4Hb-TaS<sub>2</sub> [P6<sub>3</sub>/mmc, #194] by HSE06+D3(BJ) => volume 17.8 Å³ per atom; vs experimental value: TaS2 (Fmm2): volume = 35.06 Å³/atom (diffraction)
RhAl<sub>2</sub> [Fm-3m, #225] by r2SCAN meta-GGA => volume 16.5 Å³ per atom
ZrTiGe<sub>4</sub> [F222, #22], 1:1 superlattice by PET-OMAD-S (machine-learned potential) => volume 16.6 Å³ per atom
AlInSe<sub>2</sub> [P4/mmm, #123], 1:1 superlattice by rSCAN => volume 22.9 Å³ per atom
VPdPt [Pmmn], 2 + 2 superlattice by PET-MAD-S 1.6 (machine-learned potential) => volume 14.3 Å³ per atom
Ca2ZnCdP2 [P2/m], 2 + 2 superlattice by r2SCAN meta-GGA => volume 22.8 Å³ per atom
Ti<sub>2</sub>SeS [P-6m2, #187], 2:2 superlattice by TM => volume 15.7 Å³ per atom
CdI2-type VTe<sub>2</sub> by r2SCAN+D3(BJ) => volume 25.6 Å³ per atom; vs experimental value: VTe2 (C2/m): volume = 24.47 Å³/atom (diffraction)
KNaNb2O6 [P4mm], 2 + 2 superlattice by r2SCAN meta-GGA => volume 12.7 Å³ per atom
CrTi<sub>2</sub>HfC<sub>2</sub>N<sub>2</sub> [Cm, #8], 4:4 superlattice by MACE-MPA-0 (machine-learned potential) => volume 10.1 Å³ per atom
Mg<sub>2</sub>TaPt<sub>3</sub> [P4/mmm, #123] by r2SCAN meta-GGA => volume 15.7 Å³ per atom
W2Pt2AlCu [P21/m], 2 + 2 superlattice by MACE-MPA-0 (machine-learned potential) => volume 14.9 Å³ per atom
Sr2Y2CuAgSeSTe4 [Amm2], 1 + 1 superlattice by MACE-MPA-0 (machine-learned potential) => volume 28.1 Å³ per atom
HfTiI<sub>5</sub>Br [Cm, #8], 1:1 superlattice by rev-vdW-DF2 => volume 35.2 Å³ per atom
SiTe<sub>2</sub> [Pa-3, #205] by BEEF-vdW => volume 27.3 Å³ per atom
TiRu [P4/nmm] by DFT (PBEsol) => volume 14.5 Å³ per atom; vs experimental value: TiRu (Pm-3m): volume = 14.47 Å³/atom (diffraction)
Bi4Se2S [R-3m] by HSE06+D3(BJ) => volume 28.0 Å³ per atom
Ti2Nb2C3 [C2/m] by r2SCAN meta-GGA => volume 12.1 Å³ per atom
Zr<sub>3</sub>Ta<sub>3</sub>AlIr [R32, #155], 2:2 superlattice by r2SCAN meta-GGA => volume 18.7 Å³ per atom
LaWFe [Imma, #74] by SevenNet-0 (machine-learned potential) => volume 19.5 Å³ per atom
Y<sub>4</sub>Zn<sub>2</sub>MgAl [P4/mmm, #123], 2:2 superlattice by DFT (PBEsol) => volume 23.2 Å³ per atom
TaTiCo<sub>2</sub>Pt<sub>2</sub>Al<sub>2</sub> [P2/m, #10], 2:2 superlattice by EAM (force field) => volume 14.7 Å³ per atom
InGaSe3 [R3m] by r2SCAN+D3(BJ) => volume 25.5 Å³ per atom
Mg2Pd3Au3 [Pmm2], 1 + 1 superlattice by PET-OMat-S (machine-learned potential) => volume 16.7 Å³ per atom